Calculations on sillimanite (Al2SiO5) with r²SCAN, from the elastic constants yield a polycrystalline P-wave velocity VP of 9.61 km/s, a shear-wave speed in the polycrystal of 5.39 km/s and a Debye temperature θD calculated from elastic constants of 812 K. As measured, it has a longitudinal speed of sound of 9.652 km/s (sillimanite, single crystal, Voigt average of single-crystal stiffnesses, Brillouin scattering), a transverse speed of sound of 5.353 km/s (sillimanite, single crystal, 298 K, Hill average from single-crystal elastic constants, Brillouin scattering) and a Debye temperature of 809 K (single crystal, from elastic constants, mean sound speed from measured single-crystal elastic constants). With r²SCAN, from the elastic constants, we obtain for triclinic In16Ag16PSe15S15At (space group P1) a polycrystalline P-wave velocity VP of 3.63 km/s, a shear-wave speed in the polycrystal of 1.61 km/s and a Debye temperature θD calculated from elastic constants of 180 K. With r²SCAN+rVV10, from the elastic constants, we obtain for monoclinic GaRbSe3 (space group P21/c) a polycrystalline P-wave velocity VP of 2.30 km/s, a shear-wave speed in the polycrystal of 1.13 km/s and a Debye temperature θD calculated from elastic constants of 119 K. Calculations on rhombohedral Sn3Ca2GeP4 (space group R-3m) with r²SCAN, from the elastic constants yield a polycrystalline P-wave velocity VP of 4.73 km/s, a shear-wave speed in the polycrystal of 2.89 km/s and a Debye temperature θD calculated from elastic constants of 321 K. Calculations on triclinic Zn2Tl3KB4O10 (space group P-1) with r²SCAN, from the elastic constants yield a polycrystalline P-wave velocity VP of 2.53 km/s, a shear-wave speed in the polycrystal of 1.17 km/s and a Debye temperature θD calculated from elastic constants of 147 K. Calculations on BaZnSi (space group P-6m2) with r²SCAN, from the elastic constants yield a polycrystalline P-wave velocity VP of 4.44 km/s, a shear-wave speed in the polycrystal of 2.69 km/s and a Debye temperature θD calculated from elastic constants of 295 K. With r²SCAN, from the elastic constants, we obtain for triclinic Y7Li3Ge2S8 (space group P1) a polycrystalline P-wave velocity VP of 5.34 km/s, a shear-wave speed in the polycrystal of 3.19 km/s and a Debye temperature θD calculated from elastic constants of 374 K. Calculations on trigonal Ti5N6 (space group P3) with r²SCAN, from the elastic constants yield a polycrystalline P-wave velocity VP of 9.75 km/s, a shear-wave speed in the polycrystal of 5.85 km/s and a Debye temperature θD calculated from elastic constants of 889 K.